Calculations on 3C-silicon carbide (at a pressure of 4 GPa) with GGA-PBEsol yield a bulk modulus of 237 GPa. When SiC (β (cubic), F-43m) at ambient pressure is measured, the bulk modulus is 210 GPa.
With r²SCAN, we obtain for HfMoN in P3m1, trigonal a bulk modulus of 237 GPa.
With GGA-PBEsol, we obtain for Ti3W3Al2 in R32 a bulk modulus of 183 GPa.
With GGA-PBE, we obtain for rock-salt sodium bromide in Fm-3m, cubic a bulk modulus of 20 GPa. In experiments on it, the bulk modulus is 19.4 GPa (single crystal, 298 K, from single-crystal elastic constants).
Calculations on CsCl-type ZrOs with GGA-PBEsol yield a bulk modulus of 228 GPa.
With PET-OMat-S (machine-learned potential), we obtain for B2NP in Pmc21, orthorhombic a bulk modulus of 223 GPa.
With PET-OMAD-S (machine-learned potential), we obtain for LiPt2 in Fd-3m a bulk modulus of 156 GPa.
Calculations on TiSiC2 in P-4m2, tetragonal (-2.4% equibiaxial strain in (110)) with GGA-PBEsol yield a bulk modulus of 201 GPa.
With GGA-PBEsol, we obtain for Al3Pt in Pm-3n a bulk modulus of 137 GPa.
With GGA-PBEsol, we obtain for osmium monosilicide in Pm-3m, cubic a bulk modulus of 318 GPa.
Calculations on Pb2HgTe3 in P-3m1, trigonal with WC yield a bulk modulus of 50 GPa.
Calculations on SrGaGeH in P3m1, trigonal with GGA-PBEsol yield a bulk modulus of 52 GPa.
Calculations on TaNb2CN2 in P3m1, trigonal with GGA-PBEsol yield a bulk modulus of 327 GPa.
Calculations on HgF2 in Fm-3m with GGA-PBEsol yield a bulk modulus of 102 GPa. Experiment gives HgF2 (Fm-3m) a bulk modulus of 94.4 GPa (powder, high-pressure X-ray diffraction).
Calculations on B2 CoGa in Pm-3m with MACE-MPA-0 (machine-learned potential) yield a bulk modulus of 178 GPa.
Calculations on Heusler LiAg2Sn in Fm-3m, cubic with GGA-PBEsol yield a bulk modulus of 75 GPa.
Calculations on L10 PtZn in P4/mmm, tetragonal with GGA-PBEsol yield a bulk modulus of 204 GPa.
Calculations on potassium magnesium chloride in Pm-3m, cubic with GGA-PBEsol yield a bulk modulus of 35 GPa.
With PET-OMAD-S (machine-learned potential), we obtain for GeSi7 in P-4m2, tetragonal a bulk modulus of 85 GPa.
With AM05, we obtain for zinc-blende ZnS in F-43m a bulk modulus of 75 GPa. Measurements on it find a bulk modulus of 77.6 GPa (zincblende).
Calculations on TaRhCo2 in P4/mmm, tetragonal with SevenNet-l3i5 (machine-learned potential) yield a bulk modulus of 218 GPa.
Calculations on marcasite-type iron diselenide in Pnnm, orthorhombic with PET-OMAD-S (machine-learned potential) yield a bulk modulus of 127 GPa. In the lab, FeSe2 (Pnnm) shows a bulk modulus of 114.1 GPa (marcasite type (ferroselite), single crystal, 298 K, third-order Birch-Murnaghan fit, pressure derivative fixed at 4.6, X-ray diffraction under pressure).
Calculations on wurtzite mercuric telluride in P63mc, hexagonal (constrained to the CdTe lattice) with PET-OMAD-S (machine-learned potential) yield a bulk modulus of 41 GPa. Experimentally, unstrained HgTe (cubic ZnS type, F-43m) has a bulk modulus of 44 GPa (mean cation polyhedral modulus, equals crystal's by symmetry).
With GGA-PBEsol, we obtain for HfZr2CN2 in P3m1, trigonal a bulk modulus of 262 GPa.